First-principles data

1. RuNiSi4 (R-3m): SCAN density of states within about 0.2 eV of the Fermi level 0.329 states/eV per atom
2. monoclinic TiTaWSi6 (P2), +3% uniaxial deformation along [001]: SCAN density of states within about 0.2 eV of the Fermi level 0.332 states/eV per atom
3. trigonal TiS2 (P-3m1), +1.2% uniaxial deformation along [1-100]: DFT (LDA) density of states within about 0.2 eV of the Fermi level 0.205 states/eV per atom, mean Fermi velocity 3.798 10⁵ m/s, energy relative to the unstrained cell 1.183 meV/atom, uniaxial stress, positive in tension 1.846 GPa
4. cubic Fe (Fm-3m): LDA+SOC (remark: doubtful) density of states within about 0.2 eV of the Fermi level 1.601 states/eV per atom, mean Fermi velocity 3.784 10⁵ m/s
5. cubic Mn3Pd (Pm-3m): r2SCAN+rVV10 (remark: not the ground state) density of states within about 0.2 eV of the Fermi level 1.230 states/eV per atom, mean Fermi velocity 2.404 10⁵ m/s, spin polarisation near the Fermi level 33.63 %, largest spin moment on one atom 3.102 μB
6. hexagonal Ba2PtAuAs2 (P-6m2), +1.5% isotropic strain within the (11-20) plane: DFT-PBE density of states within about 0.2 eV of the Fermi level 0.336 states/eV per atom, energy relative to the unstrained cell 3.129 meV/atom, mean in-plane stress, positive in tension 1.213 GPa
7. fluorite-type CuAl2: DFT-PBE density of states within about 0.2 eV of the Fermi level 0.281 states/eV per atom, mean Fermi velocity 11.44 10⁵ m/s, shear modulus (Hill average) 53.67 GPa, Young's modulus (Hill average) 135.4 GPa, elastic constant C11 153.4 GPa, elastic constant C12 65.30 GPa [measured: CuAl2 (I4/mcm): shear modulus 41.4 GPa (4.2 K, ultrasonic pulse-echo); CuAl2 (theta phase, I4/mcm): Young's modulus 109.9 GPa (4.2 K, pulse-echo-overlap ultrasound)]
8. hexagonal ZrTiN2 (P-6m2): DFT-PBE density of states within about 0.2 eV of the Fermi level 0.289 states/eV per atom, mean Fermi velocity 4.053 10⁵ m/s
9. TaSe2, sheet: DFT (LDA) density of states within about 0.2 eV of the Fermi level 0.620 states/eV per atom
10. tetragonal CuZr2: DFT-PBEsol density of states within about 0.2 eV of the Fermi level 0.595 states/eV per atom, mean Fermi velocity 4.150 10⁵ m/s
11. In2NSb (P3m1): PBE+D3 density of states within about 0.2 eV of the Fermi level 0.358 states/eV per atom
12. tetragonal GeAs2S2Te2 (I-4m2): DFT-r2SCAN density of states within about 0.2 eV of the Fermi level 0.328 states/eV per atom